First-principles data

InMgF3 [Pm-3m] was studied in HSE06, where its computed band gap equals 3.6 eV.
Co4YSi [P-6m2] was studied in r2SCAN, where its energy of formation equals -0.3 eV per atom.
Within r2SCAN+rVV10, HfSeS [F-43m] is found to have a density of 6.65 g/cm³, an energy above competing phases of 14 meV/atom and a cohesive energy of 5.82 eV/atom.
Al2ZnTe4 [I-4] was studied in HSE06, where its computed least direct gap equals 2.56 eV and its computed band gap with spin-orbit coupling equals 2.15 eV.
Within r2SCAN+rVV10, Ir4Ba3Ge16 [I4/mmm] is found to have a bulk modulus of 96 GPa.
Within r2SCAN, the (001) face of TiSrN2 [P4/nmm] is found to have an ionization potential of 2.6 eV.
Within r2SCAN, TlCu2Te2 [I4/mmm] is found to have an energy of formation of -0.2 eV per atom. Experiment gives it a formation enthalpy of -94.31 kJ/mol, or -0.1955 eV/atom (298 K, EMF of concentration cells).
Ir15AcLa15TlO48 [P1] was studied in r2SCANh, where its net moment equals 0.0 μB per atom.